We ran r2SCAN+rVV10 on ordered Hg$_{0.5}$Zn$_{0.5}$Se in P-4m2 and found that its total magnetic moment per atom is 0.00 μB/atom.
We ran r2SCAN+rVV10 on thallous fluoride in P-42$_{1}$m and found that its V/N is 20.4 Å³/atom. In experiments on TlF (Pma2), the volume is 21.63 Å³/atom (diffraction).
We ran DFT (r2SCAN) on NaNbSe$_{2}$ in P6$_{3}$/mmc and found that its electronic dielectric permittivity ε$_{el}$ (r2SCAN meta-GGA) is 11.66.
When β-tellurium trioxide is calculated with DFT (r2SCAN), the E$_{form}$ is -0.93 eV/atom. In the lab, it shows a formation enthalpy of -348 kJ/mol (298 K).
When As$_{2}$Cd$_{2}$SbSr$_{2}$ in C2/m is calculated with r2SCAN+rVV10, the crystal density is 5.76 g/cc and the atomization energy per atom is 3.10 eV/atom.
We ran DD-RSH-CAM with spin-orbit coupling on AgGaTe$_{3}$Zn in C222$_{1}$ and found that its calculated DD-RSH-CAM minimum direct gap minus fundamental gap is 0.00 eV.
We ran DFT (r2SCAN) on BaTiF6 in R-3m and found that its E$_{form}$ is -3.97 eV/atom.
When Cu$_{2}$KP$_{2}$Sr in P-3m1 is calculated with phonons alone in PBEsol, at 300 K, the electron mean free path at 300 K is 19.0 nm.
We ran hybrid DFT (HSE06) on thorium orthosilicate in P2$_{1}$/c and found that its calculated min. direct gap is 7.03 eV.
When BF$_{6}$ISn$_{2}$ in P1 is calculated with r2SCAN+rVV10, the V/N is 18.9 Å³/atom.
When AsRaS$_{3}$ in C2/m is calculated with r2SCAN+rVV10, the E$_{form}$ is -1.13 eV/atom.
We ran DFT (r2SCAN) on Cs$_{2}$NaO$_{8}$Ta in I-42m and found that its V/N is 17.0 Å³/atom.